First-principles data

1. europium nickel copper arsenide Eu₂NiCuAs₂ (space group No. 187): PBEsol+SOC magnetic moment 2.22 μ_B/atom
2. full-Heusler AlCo₂Mn: PBEsol+SOC magnetic moment 1.00 μ_B/atom; vs experiment: saturation moment per atom = 1.01 μB (bulk)
3. Mn3Fe3PtCo (space group P4mm), -0.75% biaxial strain in the (001) plane: DFT-PBEsol (remark: doubtful) magnetic moment 0.67 μ_B/atom
4. VBaSe₂H (space group No. 123): LAK (remark: not the ground state) magnetic moment 0.00 μ_B/atom
5. FeRh4Si2 (space group R-3m): DFT-PBEsol magnetic moment 0.58 μ_B/atom
6. zircon-type VGdO₄, -2.4% uniaxial strain along [001]: HSEsol magnetic moment 1.17 μ_B/atom
7. Co-Cu-Al compound Co₃CuAl₂ (space group No. 156), at 6 GPa: DFT-r2SCAN magnetic moment 0.78 μ_B/atom
8. K2MoF6 (space group P-3m1): TPSS magnetic moment 0.22 μ_B/atom
9. CrLaCl₂F₄ (space group No. 139), spins alternating (101) planes: DFT-HSE06 magnetic moment 0.00 μ_B/atom
10. Co3Ni (space group I4/mmm), +2% uniaxial strain along [110], other dimensions held: DFT-r2SCAN magnetic moment 1.54 μ_B/atom
11. NiGeF₄ (space group No. 31): DFT-PBEsol magnetic moment 0.33 μ_B/atom
12. FeCo2PtN (space group P4/mmm), -1% biaxial strain in the (001) plane: TPSS magnetic moment 1.25 μ_B/atom
13. MnCuNaTeSe (space group No. 156): SOGGA magnetic moment 0.99 μ_B/atom
14. calcium chromium fluoride CaCrF₆ (space group No. 148): LDA+U magnetic moment 0.25 μ_B/atom
15. Fe-Zr-Sn compound Fe₂ZrSn₂ (space group No. 139): AM05 magnetic moment 1.02 μ_B/atom
16. TaWCr2C4 (space group C2/m): DFT-HSE06 magnetic moment 0.61 μ_B/atom
17. Mn-Co compound MnCo₃ (space group No. 166): DFT-r2SCAN magnetic moment 2.24 μ_B/atom; vs experiment: Co0.75Mn0.25 (alloy, Fm-3m): saturation moment per atom = 0.5 μB (magnetisation)
18. ordered ScZr₀.₅Ti₀.₅Co₂ (space group No. 123), +1.2% biaxial strain in the (100) plane: BEEF-vdW magnetic moment 0.27 μ_B/atom
19. cesium cobalt bromide CsCoBr₃ (space group No. 194): DFT-r2SCAN magnetic moment 0.60 μ_B/atom
20. LuMn6Se8 (space group Fm-3m): DFT-r2SCAN (remark: not the ground state) magnetic moment 1.93 μ_B/atom
21. Mn-Fe-Ni compound Mn₄Fe₃Ni (space group No. 139): rVV10 magnetic moment 1.73 μ_B/atom
22. copper mercury fluoride CuHgF₅ (space group No. 12): DFT-PBEsol magnetic moment 0.15 μ_B/atom
23. titanium manganese oxide TiMnO₃ (space group No. 161), at 7.5 GPa: DFT-HSE06 magnetic moment 0.00 μ_B/atom
24. Fe-Co-Ni compound Fe₃CoNi₈ (space group No. 65): DFT (LDA) magnetic moment 1.22 μ_B/atom
25. manganese mercury bromide MnHgBr₂ (space group No. 12): PBEsol+U magnetic moment 0.00 μ_B/atom
26. chromium tantalum niobium germanide CrTa₄NbGe₆ (space group No. 10): MS1 magnetic moment 0.23 μ_B/atom
27. MnFePtNi (space group P4mm), at 12 GPa: WC (remark: not the ground state; doubtful: the cell's symmetry or starting geometry may have kept it from a lower structure) magnetic moment 1.27 μ_B/atom
28. TiFe3PtNi (space group Pm), on the lattice of MnFe3PtNi: vdW-DF2 (remark: doubtful) magnetic moment 0.99 μ_B/atom
29. NbFe2 (space group Fd-3m): DFT-PBEsol magnetic moment 0.55 μ_B/atom
30. La-Fe-Ir-Ga compound LaFeIrGa₂ (space group No. 119), on the lattice of LaFeIrSi2: DFT-r2SCAN magnetic moment 0.43 μ_B/atom
31. ordered MnS₀.₅Se₀.₅ (space group No. 141), on the lattice of Mg2SSe: DFT-r2SCAN magnetic moment 2.49 μ_B/atom
32. Cu6Fe2SnS8 (space group P-4m2), +3% biaxial strain in the (001) plane: DFT-PBEsol (remark: not the ground state) magnetic moment 0.29 μ_B/atom